Simulation summary

When GeMoSi in I4mm is calculated with PBEsol, the mean density of states in a window of roughly ±0.2 eV centred on EF is 0.126 states/eV per atom, the shear modulus (VRH average) is 167.6 GPa, the Young's modulus E in the Hill approximation is 392.5 GPa, the elastic tensor component C11 is 378.1 GPa, the elastic tensor component C12 is 113.8 GPa and the elastic tensor component C13 is 93.66 GPa.
We ran LDA on the (110) surface of RuNi in P4/mmm (10.9 Å film) and found that its mean density of states in a window of roughly ±0.2 eV centred on EF is 1.530 states/eV per atom.
We ran r2SCAN on the (10-10) surface of α-Zr in P63/mmc (11.0 Å slab) and found that its mean density of states in a window of roughly ±0.2 eV centred on EF is 1.266 states/eV per atom.
When the (100) surface of CoNiSi2 in P21 (4.5 Å slab) is calculated with PBE, the mean density of states in a window of roughly ±0.2 eV centred on EF is 0.566 states/eV per atom.
We ran LDA on a sheet of WReS4 in Cm (2 layers) and found that its mean density of states in a window of roughly ±0.2 eV centred on EF is 0.445 states/eV per atom.
When the (111) surface of AlZr3 in Pm-3m (7.6 Å slab) is calculated with r2SCAN, the mean density of states in a window of roughly ±0.2 eV centred on EF is 1.696 states/eV per atom.
When Co in Fm-3m is calculated with PBEsol, the mean density of states in a window of roughly ±0.2 eV centred on EF is 1.145 states/eV per atom, the Fermi-surface average of vF is 3.727 10⁵ m/s, the DOS spin polarization near EF is -73.65 % and the highest spin magnetic moment among all atomic sites is 1.586 Bohr magnetons. As measured, Co (cubic close-packed (fcc), nanocrystalline, Fm-3m) has an ordered moment of 1.8 μB (film, 21.6 nm, for Co, 300 K, SQUID magnetometry).
When a two-dimensional (2D) nanosheet of CrTe4Ti in C2/m (1 monolayer) is calculated with rev-vdW-DF2, the mean density of states in a window of roughly ±0.2 eV centred on EF is 0.413 states/eV per atom and the highest spin magnetic moment among all atomic sites is 2.649 Bohr magnetons.
We ran PBEsol on the (010) surface of Ge3PbSi2 in Imm2 (12.2 Å slab) and found that its mean density of states in a window of roughly ±0.2 eV centred on EF is 0.204 states/eV per atom.
When the (110) surface of MoNW in I41md (7.5 Å slab) is calculated with PBEsol+SOC, the mean density of states in a window of roughly ±0.2 eV centred on EF is 0.621 states/eV per atom.
We ran PBEsol on the (11-20) surface of CNb in P63/mmc (7.8 Å slab) and found that its mean density of states in a window of roughly ±0.2 eV centred on EF is 0.425 states/eV per atom.
When a thin film exposing the (11-20) face of PbTl (~10 Å slab cut parallel to {110} of the cubic parent structure, with In occupying the outermost Pb sites) is calculated with PBE, the mean density of states in a window of roughly ±0.2 eV centred on EF is 0.523 states/eV per atom.